TiMoN2O2 (space group C2/m, no. 12) by GGA-PBEsol -> shortest O–neighbor distance in the first coordination shell 1.805 Å, distance from O to its farthest first-shell neighbor 1.924 Å
hafnium mononitride (HfN) (space group P6_3/mmc, no. 194) by DFT-LDA -> density of states within about 0.2 eV of the Fermi energy 0.255 states/eV per atom
osmium monosilicide (OsSi) (space group Pm-3m, no. 221), +4.5% shear, axes [110] and [001] by GGA-PBEsol (remark: doubtful) -> density of states within about 0.2 eV of the Fermi energy 0.128 states/eV per atom, energy difference ΔE with respect to the unstrained lattice 6.829 meV/atom
AgAu3Cu2Sn2 (space group Pm) by PET-MAD-S 1.6 (machine-learned potential) -> volume 18.1 A^3/atom
L12 NiAu3 (space group Pm-3m, no. 221) by GGA-PBEsol -> average Fermi velocity 4.970 10⁵ m/s, isotropic shear modulus μ (Hill approximation) 29.53 GPa, Young's modulus (Voigt–Reuss–Hill average) 84.09 GPa, c11 206.3 GPa, c12 172.5 GPa, c44 42.88 GPa
PbSiP2 (space group R3m, no. 160) by r²SCAN+rVV10 (remark: doubtful: it includes the strain energy of another functional's geometry) -> ΔEf 0.03 eV atom⁻¹
Li6Hf2O7 (space group C2/c), +3% biaxial strain in the (001) plane by GGA-PBE -> energy difference ΔE with respect to the unstrained lattice 13.79 meV/atom, average in-plane stress (σxx + σyy)/2 (tensile > 0) 7.046 GPa
CuSbS2 (space group R-3m) by GGA-PBEsol -> ΔEf -0.16 eV atom⁻¹ [observed: CuSbS2 (Pnma): formation enthalpy -127 kJ/mol, or -0.329 eV per atom (at 298 K, by electromotive force measurements)]